{"formula": "ordered In₀.₅Ga₀.₅Se₀.₅Te₀.₅", "sg": "P6̄m2, #187", "xc": "PBE+D3(BJ)", "formation energy from the elements [eV/atom]": -0.40}
{"formula": "Hf1 N4 Nb2 Ta1", "sg": "Pmm2, #25", "case": "-0.5% biaxial strain in the (001) plane", "xc": "DFT (LDA)", "mean atomic volume [Å3/atom]": 10.4}
{"formula": "Bi1 Te1", "sg": "Fm3̄m, #225", "case": "+1% biaxial strain in the (110) plane", "xc": "GFN1-xTB (tight binding)", "total energy per atom referenced to zero strain [meV per atom]": 1.175, "mean in-plane stress σ_∥ (positive = tensile) [GPa]": 0.642}
{"formula": "Se2 W1", "case": "sheet", "xc": "HSEsol", "computed energy band gap [eV]": 2.05}
{"formula": "NiInSi", "sg": "I4mm", "xc": "rev-vdW-DF2", "formation energy from the elements [eV/atom]": 0.03}
{"formula": "C8 Hf1 Si7", "sg": "P3m1, #156", "xc": "DFT (LDA)", "effective mass of electrons [m_e]": 1.16}
{"formula": "GaInAs2", "sg": "P3m1", "xc": "GFN1-xTB (tight binding)", "mean atomic volume [Å3/atom]": 25.2}
{"formula": "In6AlSb7", "sg": "Cm", "xc": "PET-OMat-S (machine-learned potential)", "lowest zone-centre optic mode frequency (negative when imaginary) [cm-1]": 32.04}
{"formula": "Sn3S4Se2", "sg": "P-3m1", "xc": "DFT (LDA)", "effective mass of electrons [m_e]": 0.32}
{"formula": "ordered Ba₀.₅Ca₀.₅TiO₃", "sg": "P4mm, #99", "case": "+1% uniaxial strain along [110]", "xc": "DFT-PBE", "remark": "doubtful", "effective mass of electrons [m_e]": 0.70}
{"formula": "ordered TaW₀.₅Mo₀.₅S₄", "sg": "Cm, #8", "case": "+0.8% biaxial strain in the (001) plane", "xc": "r2SCAN+D3(BJ)", "cell length a [Å]": 25.25, "b lattice parameter [Å]": 3.278, "c lattice constant [Å]": 5.632, "ρ [g/cm^3]": 6.574, "mean nearest-neighbour distance [Å]": 2.422, "d_min(W–first shell) [Å]": 2.410}
{"formula": "HfSiC2", "sg": "P63mc", "xc": "DFT-PBE", "mean atomic volume [Å3/atom]": 13.3}
{"formula": "La1 Zn5", "sg": "P6/mmm, #191", "xc": "DFT-r2SCAN", "remark": "doubtful: it includes the strain energy of another functional's geometry", "formation energy from the elements [eV/atom]": -0.34, "measured": "formation enthalpy = -188.4 kJ/mol (powder, 298 K, solution calorimetry in liquid tin)"}
{"formula": "Ag3 Al2 In3", "sg": "P6̄m2, #187", "xc": "PET-MAD-S 1.6 (machine-learned potential)", "lowest zone-centre optic mode frequency (negative when imaginary) [cm-1]": -29.72}
{"formula": "Ba2 In1 O6 V1", "sg": "P4/mmm, #123", "xc": "DFT-PBE", "cell length a [Å]": 4.127, "c lattice constant [Å]": 8.306, "ρ [g/cm^3]": 6.296, "mean nearest-neighbour distance [Å]": 2.158}
{"formula": "alpha-Si₃N₄", "sg": "P31c, #159", "case": "-0.5% biaxial strain in the (0001) plane", "xc": "DFT-PBE", "effective mass of electrons [m_e]": 0.71, "measured": "Si3N4 (amorphous): electron mass = 0.5 m_e (film, approximate value)"}
{"formula": "Al2 Co1 Ru1", "sg": "Fm3̄m, #225", "xc": "DFT-PBEsol", "average DOS within approximately ±0.2 eV of the Fermi level [states/eV per atom]": 0.519, "average v_F [10⁵ m/s]": 4.651}
{"formula": "Ga1 N1", "case": "+3% biaxial strain in the (11-20) plane", "xc": "PBE+D3(BJ)", "computed direct gap E_g,dir [eV]": 1.322, "measured": "unstrained Ga1 N1 (wurtzite, P63mc): band gap = 3.4 eV (at Γ)"}
{"formula": "I1 In1 P1 Sc1", "sg": "P4mm, #99", "case": "at 1.5 GPa", "xc": "LDA (VWN)", "average DOS within approximately ±0.2 eV of the Fermi level [states/eV per atom]": 0.130}
{"formula": "Cl3 K1 Sr1", "sg": "P4/mbm, #127", "xc": "DFT-PBE", "cell length a [Å]": 7.740, "c lattice constant [Å]": 5.691, "ρ [g/cm^3]": 2.270, "mean nearest-neighbour distance [Å]": 2.968}
{"formula": "Co1 Cu1 Nb1", "sg": "Imma, #74", "case": "+1.2% uniaxial strain along [001]", "xc": "DFT-r2SCAN", "computed energy band gap [eV]": 0.00}
{"formula": "Ge1 Si2", "sg": "Imma, #74", "case": "at 4.5 GPa", "xc": "DFT (LDA)", "mean atomic volume [Å3/atom]": 19.7}
{"formula": "zinc-blende BP", "sg": "F4̄3m, #216", "case": "-1.5% uniaxial strain along [111], other dimensions held", "xc": "HSEsol", "computed energy band gap [eV]": 1.77, "measured": "unstrained BP (F-43m): band gap = 2.0 eV (298 K)"}
{"formula": "Ti3AlC2", "sg": "P63/mmc", "xc": "DFT-PBEsol", "average DOS within approximately ±0.4 eV of the Fermi level [states/eV per atom]": 0.319}